Simulation summary

PBEsol gives Co2PdPt (space group Cmmm) (uniaxially strained by +2% along [001]) a net magnetization of 1.19 μB per atom.
rev-vdW-DF2 gives CsRbPdBr5Cl (space group Imm2) a computed bandgap of 0.34 eV.
PET-OMat-S (machine-learned potential) gives MoRuSi (space group F-43m) an arithmetic mean of the Voigt and Reuss shear moduli of 78.24 GPa, a polycrystalline Young's modulus (Hill) of 209.5 GPa, a C11 of 292.1 GPa, a C12 of 178.6 GPa, a C44 of 96.98 GPa and a Poisson's ratio (Voigt–Reuss–Hill average) of 0.339.
SevenNet-0 (machine-learned potential) predicts that CLaLuO (space group R3m) (uniaxially strained by -3% along [0001]) has a strain-induced change in total energy of 5.378 meV atom⁻¹ and a uniaxial stress σ (positive in tension) of -3.216 GPa.
PW91 gives C3HfN3Ti5 (space group Pm) a computed bandgap of 0.00 eV.
PW91 predicts that Ge2InSbTe5 (space group Cm) (+4.5% equibiaxial strain in (100)) (remark: doubtful: the gap is so narrow that the bands may be inverted) has a conduction-band effective mass of 0.18 m_0.
r²SCAN predicts that Sc3InN4 (space group R-3m) has a computed bandgap of 1.04 eV.
mBJ predicts that CdHgMgSe3 (space group P3m1) (+0.8% equibiaxial strain in (11-20)) has a conduction-band effective mass of 0.15 m_0.
PET-OMat-S (machine-learned potential) predicts that magnesium germanium nitride (space group R-3m) has a bulk modulus of 189 GPa.
PBEsol predicts that FeNi (space group Pm-3m) has a net magnetization of 1.73 μB per atom. When Fe0.5Ni0.5 (alloy, Fm-3m) is measured, the saturation moment per atom is 1.65 μB (magnetisation).
r²SCAN gives KLiO8Ti4 (space group F-43m) (remark: doubtful: it includes the strain energy of another functional's geometry) a heat of formation of -2.93 eV per atom.
PBE predicts that Hg4SeTe3 (space group P-43m) has a heat of formation of -0.17 eV per atom.
PBE predicts that Ba2Bi4MnRu (space group I-4m2) (+0.5% equibiaxial strain in (001)) (remark: doubtful) has a volume of 31.3 A^3/atom.
optB86b-vdW predicts that B2CoNi3 (space group Fmm2) has a computed bandgap of 0.00 eV.
WC predicts that Ba2CdGeO5 (space group Pmm2) has a near-Fermi-level density of states (DOS, window half-width ≈ 0.2 eV) of 0.151 states/eV per atom.
SevenNet-0 (machine-learned potential) predicts that CrN3TiZr (space group Imm2) (+2% equibiaxial strain in (001)) has a volume of 10.6 A^3/atom.
PBE+D3(BJ) predicts that SeTeW (space group P6_3mc) (-1.5% equibiaxial strain in (0001)) has an εs of 15.9.
LDA gives Al2AsInSb2 (space group Cm) a computed minimum direct band gap of 0.377 eV.
PBEsol predicts that GeO5SrTi (space group P2_1/c) (-2.4% equibiaxial strain in (001)) has a conduction-band effective mass of 1.03 m_0.
PBE gives CoGa5Y (space group P4/mmm) (+3% equibiaxial strain in (001)) a strain perpendicular to the (001) plane of -1.698 %.
PET-MAD-S 1.6 (machine-learned potential) gives Ge5Si (space group P2_1) a heat of formation of 0.22 eV per atom.
PBE gives SeTeZn2 (space group P3m1) (remark: doubtful: it includes the strain energy of another functional's geometry) a heat of formation of -0.54 eV per atom.
PBE+D3(BJ) gives In4SSe3 (space group R3m) a cell length a of 4.023 Å, a unit-cell edge length c of 48.86 Å, a D_calc of 5.297 g/cm^3, a nearest-neighbor distance averaged over all atoms of 2.634 Å, a minimum first-shell coordination distance d_min of In of 2.569 Å and a largest In–ligand distance in the first coordination shell of 2.800 Å.
PBE+D3(BJ) predicts that S3SeSn2 (space group P3m1) (pressurized to 2 GPa) (remark: doubtful) has an εs of 17.7.